DFT results

In3GaP4O16 (C2) / HSE06+BSE / 589 nm refractive index with excitonic contributions included: 1.933
tetragonal Sr2B2SiO7 (P-421m, #113) / HSE06+BSE / 589 nm refractive index with excitonic contributions included: 1.790
trirutile MgTa2O6, [110] axis strained by +3%, remaining dimensions unchanged / HSE06+BSE / 589 nm refractive index with excitonic contributions included: 2.321; vs experiment: unstrained MgTa2O6 (P42/mnm): refractive index = 2.07 (in the basal plane, direct focusing in a polarizing microscope)
t-ZrO2, under +2.25% shear between [100] and [001] / HSE06+BSE / 589 nm refractive index with excitonic contributions included: 2.335; vs experiment: ZrO2 (tetragonal, P42/nmc): refractive index = 2.05 (film, visible region, approximate)
Ca2ZnO3 (P-3m1) / G0W0+BSE / 589 nm refractive index with excitonic contributions included: 2.034
1:2 ordered perovskite Ba3MgTa2O9, under 9 GPa / HSE06+BSE / 589 nm refractive index with excitonic contributions included: 2.199
orthorhombic SrHfO3 (Cmcm, #63), +1% axial strain in the [100] direction / HSE06+BSE / 589 nm refractive index with excitonic contributions included: 1.801
rhombohedral perovskite LaAlO3, under biaxial strain of +2% in the (10-10) plane / HSE06+BSE / 589 nm refractive index with excitonic contributions included: 2.141; vs experiment: unstrained LaAlO3 (R-3c): refractive index = 2 (single crystal, at 611 nm)
chalcopyrite CuAlS2 (I-42d) / HSE06+BSE / 589 nm refractive index with excitonic contributions included: 2.558; vs experiment: refractive index = 2.4 (chalcopyrite)
triclinic Mg2Sb2O7 (P-1, #2) / HSE06+BSE / 589 nm refractive index with excitonic contributions included: 1.965
orthorhombic Pb2FeTaO6 (Pmm2, #25), [001] axis strained by +2%, remaining dimensions unchanged / HSE06+BSE (remark: not the ground state) / 589 nm refractive index with excitonic contributions included: 2.392
B2 CsBr, under biaxial strain of -1.6% in the (110) plane / G0W0+BSE / 589 nm refractive index with excitonic contributions included: 1.778; vs experiment: unstrained CsBr (cubic, Pm-3m): refractive index = 1.6984 (at 589 nm, 298 K)
cubic Sc2Ti2O7 (Fd-3m, #227) / HSE06+BSE / 589 nm refractive index with excitonic contributions included: 2.423
cubic CaY2O4 (Fd-3m, #227) / HSE06+BSE / 589 nm refractive index with excitonic contributions included: 1.978
orthorhombic BeSiN2, under biaxial strain of +1.5% in the (001) plane / HSE06+BSE / 589 nm refractive index with excitonic contributions included: 2.150
tetragonal Mg2SSe (I-42d, #122) / HSE06+BSE / 589 nm refractive index with excitonic contributions included: 2.303
orthorhombic InOBr (Pmmn, #59), fixed TlOBr cell / G0W0+BSE / 589 nm refractive index with excitonic contributions included: 2.131
calcium ferrite-type CaAl2O4, under biaxial strain of +3% in the (001) plane / HSE06+BSE / 589 nm refractive index with excitonic contributions included: 1.898; vs experiment: unstrained CaAl2O4 (P21/c): refractive index = 1.643 (at 589 nm)
monoclinic C2H12F6N6Ti (C2/m, #12), +2.4% biaxial (001) strain at constant perpendicular cell length / G0W0+BSE / 589 nm refractive index with excitonic contributions included: 1.459
triclinic Mg3ZnGa2P2N8 (P1, #1) / HSE06+BSE / 589 nm refractive index with excitonic contributions included: 2.169
rhombohedral Mg2GaAl3O8 (R3m, #160), under biaxial strain of -1.2% in the (10-10) plane / G0W0+BSE / 589 nm refractive index with excitonic contributions included: 1.757
LaLuAl2O6 (P-3m1), at 15 GPa / HSE06+BSE / 589 nm refractive index with excitonic contributions included: 2.003
Zn2SnSiO6 (R3) / HSE06+BSE / 589 nm refractive index with excitonic contributions included: 1.998
HfO2 (P42/nmc), -0.8% uniaxial strain along [110] / HSE06+BSE / 589 nm refractive index with excitonic contributions included: 2.299; vs experiment: unstrained HfO2 (phase not stated): refractive index = 1.95 (infrared)